Simulation summary

We ran HSE06@PBE on ordered W0.75Mo0.25Te2 (No. 187) ((0001) biaxial strain, ε = -1.5%) and found that its computed direct band gap is 1.584 eV.
When Ga5AlN6 (No. 156) (-1% uniaxial deformation along [11-20]) is calculated with PBE0@PBE, the computed direct band gap is 4.123 eV.
We ran HSE06@PBE on Zn2SSe (P-4m2) (+1.5% biaxial strain in the (110) plane, other dimensions held) and found that its computed direct band gap is 2.335 eV.
We ran GGA-PBEsol on KLiTa2O6 (R3) and found that its computed direct band gap is 2.826 eV.
When CdZnSnO4 (Pmma) is calculated with HSEsol, the computed direct band gap is 1.989 eV.
We ran PBE0 on TiSiO4 (Cmmm) (+1% uniaxial strain along [001]) and found that its computed direct band gap is 3.353 eV.
When ordered W0.75Mo0.25SSe (No. 156) is calculated with GLLB-SC, the computed direct band gap is 1.294 eV.
When ordered AlP0.25Sb0.75 (No. 25) (+2% biaxial strain in (001), no Poisson relaxation) is calculated with PBE0, the computed direct band gap is 2.000 eV.
When Sr2PbZrO6 (No. 123) is calculated with DFT-LDA, the computed direct band gap is 1.248 eV.
When SnF2 (No. 92) (relaxed from P41212) is calculated with HSE06@PBE, the computed direct band gap is 4.892 eV.
We ran GGA-PBE on Li8SrCdB4O12 (No. 10) and found that its computed direct band gap is 3.582 eV.
We ran HSE06@PBE on a sheet of SnGeS2Se2 (+2% uniaxial strain along a shortest lattice vector) and found that its computed direct band gap is 1.141 eV.
We ran GW (G0W0 from PBE) on cooperite (PtS) and found that its computed direct band gap is 1.351 eV. In experiments on it, the band gap is 0.64 eV (tetragonal, B17, polycrystal, thermal gap, p-type).
We ran PBE0@PBE on willemite-II Si3N4 (4 GPa) and found that its computed direct band gap is 6.491 eV. In experiments on Si3N4 (γ, spinel, Fd-3m) at ambient pressure, the band gap is 5.05 eV (direct).
When a freestanding sheet of ordered W0.5Mo0.5Te2 is calculated with rev-vdW-DF2, the computed direct band gap is 1.031 eV.
When ordered Mg0.5Zn0.5O (No. 31) (-2% uniaxial deformation along [010]) is calculated with HSE06@PBE, the computed direct band gap is 3.567 eV. When Mg0.5Zn0.5O (alloy, P63mc) is measured, the band gap is 4.5 eV (film).
When RbGaO2 (Fd-3m) is calculated with DFT-LDA, the computed direct band gap is 2.475 eV.
When Pb3HfTi2O9 (Cmmm) (at 2 GPa) is calculated with HSEsol, the computed direct band gap is 3.264 eV.
We ran PBE+D3(BJ) on AlCl3 (C2/m) (at 1 GPa) and found that its computed direct band gap is 5.145 eV.
When C (No. 227) (+5.4% shear, axes [110] and [001]) is calculated with r²SCAN, the computed direct band gap is 4.917 eV. Measurements on unstrained C (diamond, Fd-3m) find a smallest direct gap of 7.3 eV.
When Mg2TiSiO6 (No. 8) (in the Mg2SiGeO6 lattice) is calculated with DFT-LDA, the computed direct band gap is 3.723 eV.
We ran rev-vdW-DF2 on Sn3MgO4 (R3m) and found that its computed direct band gap is 1.401 eV.
When Li3As (No. 194) is calculated with HSE06@PBE, the computed direct band gap is 2.565 eV.
We ran LAK on NaCuAl2O4 (No. 187) (remark: doubtful: the gap is so narrow that the bands may be crossed or inverted) and found that its computed direct band gap is 1.070 eV.